{"formula": "K2Te3U", "sg": "C2/m", "xc": "GGA-PBE", "calculated band-gap energy [eV]": 0.25}
{"formula": "F5Li2MoN", "sg": "P1", "xc": "r²SCAN", "ρ_calc [g/cm^3]": 3.15, "decomposition energy (negative if stable) [meV atom⁻¹]": 27, "crystal binding energy relative to isolated atoms [eV/atom]": 4.57}
{"formula": "Cr2MnS4", "sg": "Imma", "xc": "r²SCAN", "volume [Å3/atom]": 17.5, "experimental value": "Cr2MnS4 (Fd-3m): volume 18.45 Å³/atom (diffraction)"}
{"formula": "BNi4P", "sg": "P-6", "xc": "PBEsol, harmonic", "lowest Γ-point optical phonon frequency (PBEsol, negative if imaginary) [cm-1]": 36, "GGA-PBEsol frequency of the top Gamma-point phonon excluding the LO shift [cm-1]": 625, "PBEsol-calculated frequency of the lowest-lying cell-doubling phonon (negative for an unstable mode) [cm-1]": 43, "most negative phonon frequency (PBEsol, 0 if no imaginary modes) [cm-1]": 0, "ω_max (PBEsol phonons) [cm-1]": 631, "average phonon frequency (PBEsol) [cm-1]": 269}
{"formula": "B2Hf3Ir3Ni2", "sg": "Pbam", "xc": "r²SCAN", "magnetization M [μB/atom]": 0.11}
{"formula": "Ni2O6TeZn", "sg": "R3", "xc": "r²SCAN", "volume [Å3/atom]": 10.5}
{"formula": "Ba3GaH5Sn", "sg": "R3m", "case": "gap: HSE06, wavelength: 589, thickness: 500", "xc": "an independent-particle absorption spectrum (r²SCAN, shifted to HSE06's gap)", "calculated absorption onset relative to the band gap [eV]": 0.45, "spread of the absorption onset energy E_onset between polarisations [eV]": 0.21, "linear absorption coefficient at a wavelength of 589 nm [per μm]": 15.07, "photovoltaic efficiency limit for an absorber thickness of 500 nm [%]": 19.7, "refractive index n (λ = 589 nm)": 3.07, "double refraction for 589 nm light": 0.654}
{"formula": "P3PrZn3", "sg": "P6_3/mmc", "xc": "GGA-PBE", "ρ_calc [g/cm^3]": 4.97, "decomposition energy (negative if stable) [meV atom⁻¹]": -18, "total density of states (TDOS) at EF [per eV per atom]": 0.03}
{"formula": "NaBaPdS7", "sg": "C2/m", "case": "no spin", "xc": "r²SCAN+rVV10", "ρ_calc [g/cm^3]": 3.48, "crystal binding energy relative to isolated atoms [eV/atom]": 3.73}
{"formula": "FNa4O4V", "sg": "P2_1", "xc": "r²SCAN", "E_f [eV/atom]": -2.44}
{"formula": "BrEu2F3", "sg": "P-3m1", "xc": "r²SCAN+rVV10", "E_f [eV/atom]": -3.70}
{"formula": "IrSbSe", "sg": "Pca2_1", "xc": "r²SCAN+rVV10", "E_f [eV/atom]": -0.55}